As1 Cr3 F12 in Im-3m; PBE+U; largest on-site spin moment: 2.910 μB
Mg1 Ni1 O2 in C2/m; GGA-PBEsol (remark: not the ground state); largest on-site spin moment: 1.534 μB
cubic CsMnF3; GGA-PBEsol (remark: not the ground state); largest on-site spin moment: 4.211 μB [experiment: ordered moment 4.77 μB (for Mn, 10 K, neutron powder diffraction)]
O6 Sr1 V3 in R3m; PBE+U; largest on-site spin moment: 1.720 μB
Al1 Fe1 O6 Sc2 in R3; GGA-PBEsol; largest on-site spin moment: 3.951 μB; directionally averaged hole effective mass (harmonic mean): 2.389 mₑ
Br5 Cr2 in C2/c; LDA; largest on-site spin moment: 3.982 μB
Li2MnF6 in P-3m1, +2% biaxial strain in the (0001) plane, other dimensions held; GGA-PBEsol; largest on-site spin moment: 2.731 μB; ΔE vs. the undeformed cell: 1.800 meV/atom; mean in-plane normal stress in the tension-positive convention: 2.336 GPa
Cu2 Mn1 O4 Sn1 in I-42m; LDA; largest on-site spin moment: 3.936 μB
Ba2 Fe1 O6 Ta1 in P4/mmm; HSE06 (remark: not the ground state); largest on-site spin moment: 4.237 μB
B6 Co12 Eu1 in R-3m; PBE+U; largest on-site spin moment: 6.660 μB
K3MoF6 in Fm-3m; GGA-PBEsol; largest on-site spin moment: 1.622 μB
O6 Pb1 Ru2 Zr1 in P4/mmm; HSEsol; largest on-site spin moment: 0.639 μB
C1 Cr1 Ti3 Zn2 in Fd-3m; GGA-PBE; largest on-site spin moment: 2.680 μB
Cs1 Mn1 Na1 O3 in Cmcm; PBE+U; largest on-site spin moment: 3.000 μB
Mn1 O3 Sb1 in I4mm; HSEsol; largest on-site spin moment: 3.586 μB
Br8 Ni1 Zn3, two-dimensional (2D) nanosheet; r²SCAN; largest on-site spin moment: 1.528 μB
Cu1 F2, two-dimensional (2D) nanosheet, biaxially strained in plane by +1.2%; HSEsol; largest on-site spin moment: 0.805 μB
Cd3 Ni1 Y10 in P63/mmc; GGA-PBE; largest on-site spin moment: 0.000 μB
La3 O14 Si1 V5 in P1; PBE+U; largest on-site spin moment: 1.920 μB
Hf1 O8 Ti2 V1 in P2; LDA; largest on-site spin moment: 0.786 μB
Al2 Bi1 O6 Ti1 in R3; GGA-PBEsol; largest on-site spin moment: 0.810 μB
Co3Sn2O8 in P21/c; PBE+U; largest on-site spin moment: 2.910 μB
Mn1 Se1 in I-4m2, (110) plane strained biaxially by -2%; SCAN; largest on-site spin moment: 4.161 μB
Cr1 F6 Rb3 in Fm-3m; r²SCAN; largest on-site spin moment: 2.870 μB